DFT results

Na4BaO3 (space group R-3), compare: mixture
functional: PBEsol against the same mixture
energy in PBEsol above the mixture of its competing phases: 50 meV per atom

Na-doped SnSe (10^19.9 cm⁻³) grown at 700 °C with an anion share of 1
functional: HSE (33% exact exchange) defect energies in mass action
log10 of the holes per cm³: 20.05
supersaturation: -0.0579 eV

Rb2Na2In2O3 (space group P-1)
functional: HSE06
computed band gap: 0.9 eV

CaAuP (space group P6_3/mmc)
functional: r2SCAN+rVV10
volume: 20 Å³/atom
expt.: volume 20.47 Å³/atom (diffraction)